## NaLiSi2 [C2/c]
DFT-r2SCAN results
net magnetization: 0.00 Bohr magnetons per atom

## orthorhombic IrIn₂ intermetallic [Fddd]
DFT-r2SCAN results
crystal density: 11.69 g/cm^3
decomposition energy (negative if stable): 29 meV/atom
atomization energy per atom: 4.23 eV per atom
D(EF): 0.49 per eV per atom

## gamma′-gallium(II) selenide, temperature: 900, bands: hse06, carriers: holes, doping: 19
AMSET without the carriers' screening of phonons (r2SCAN's bands fitted to HSE06's, with spin-orbit coupling) results
p-type Seebeck coefficient S (10¹⁹ cm⁻³, 900 K, AMSET): 479 uV/K
peak thermoelectric power factor (PF) for holes calculated with AMSET at 900 K: 9.5 μW/(cm K²)
maximum p-type power factor along the best axis at 900 K from AMSET: 14.7 μW/(cm K²)
ratio of the maximum p-type power factor along the best axis to the worst-axis power factor at the same carrier concentration (AMSET, 900 K): 2.2
figure of merit zT at 900 K and optimal hole doping, using an assumed value of κl: 0.65

## tetragonal NbBO₄ [I4₁/amd], temperature: 300
Boltzmann equation in r2SCAN results
r2SCAN direction-averaged lattice thermal conductivity κL at 300 K: 38.5 W m⁻¹ K⁻¹
κ_lat along the lowest-conductivity axis (T = 300 K, BTE, r²SCAN): 34.66 W m⁻¹ K⁻¹
ratio of largest to smallest principal lattice thermal conductivity at 300 K from the phonon Boltzmann equation at the r²SCAN level: 1.33
⟨Γ/ω⟩ (phonon BTE, r2SCAN, 300 K): 0.65 %
Wigner coherence term as a fraction of the total lattice thermal conductivity at 300 K (r2SCAN, Boltzmann transport): 1.21 %

## orthorhombic YGaGe (yttrium gallium germanide) [Cmcm]
DFT-r2SCAN results
compression modulus: 80 GPa

## trigonal BaMgPt₂O₆ (barium magnesium platinum oxide) [P3̄1m], (0001) facet
DFT-r2SCAN results
remark: may be polar
surface formation energy: 1.47 J m⁻²

## rhombohedral Y₆BeI₁₂ (yttrium beryllium iodide) [R3̄]
DFT-HSE06 results
HSE06 frequency of the most intense IR mode: 457 cm-1
maximum IR mode intensity calculated with HSE06: 3479 km/mol per formula unit
volume-normalized sum of all IR mode intensities calculated with HSE06: 9.49 km/mol per Å³
HSE06 IR intensity ratio I_max/ΣI: 49 %
HSE06 maximum zone-center phonon frequency without the non-analytical term correction: 473 cm-1

## tetragonal Hf₂IrCuGe₂ (hafnium iridium copper germanide) [I4̄2d]
DFT-HSE06 results
ΔHf: -0.70 eV per atom

## monoclinic CuCdAlTe₃ (copper cadmium aluminum telluride) [Cm]
r2SCAN+rVV10 results
κph,a (300 K, r2SCAN BTE): 4.98 W m⁻¹ K⁻¹
b-axis κl at T = 300 K obtained by solving the BTE with the r²SCAN functional: 6.36 W m⁻¹ K⁻¹
lattice contribution to the c-axis thermal conductivity at 300 K from Boltzmann transport theory at the r2SCAN level: 5.21 W m⁻¹ K⁻¹
phonon MFP at 50% of cumulative κL at 300 K from the Boltzmann transport equation with r2SCAN: 135.4 nm
directionally averaged lattice thermal conductivity κl at 300 K for a monoisotopic composition (Peierls–Boltzmann equation, r2SCAN): 5.61 W m⁻¹ K⁻¹
relative weight of four-phonon processes in the scattering of heat-conducting phonons at 300 K (r2SCAN Boltzmann transport): 18.1 %

## monoclinic Be₂La₂SiO₇ [P2₁]
DFT-HSE06 results
ΔHf: -3.20 eV per atom

## tetragonal ZnBeSe₂ (zinc beryllium selenide) [P4̄m2]
DFT-HSE06 results
cell volume per atom: 20.0 Å3/atom

## cubic Nb₂Ni₃RhZn₂ intermetallic [Pn3̄m]
DFT-r2SCAN results
net magnetization: 0.00 Bohr magnetons per atom

## Y4AsSe3 [P4/mmm], (001) surface
DFT-r2SCAN results
surface formation energy: 0.55 J m⁻²

## trigonal CaBiTe₄ (calcium bismuth telluride) [P3̄m1], temperature: 600, bands: hse06, carriers: holes, doping: 19
perturbation theory (r2SCAN) results
ε∞ used in AMSET: 15.8

## Ca2LaBiGe2O9 [P21/c]
DFT-r2SCAN results
cell volume per atom: 15.2 Å3/atom

## tetragonal lead(II) molybdate [I4₁/amd]
DFT-HSE06 results
cell volume per atom: 17.3 Å3/atom
experimental value: PbMoO4 (I41/a): volume = 14.88 Å³/atom (diffraction)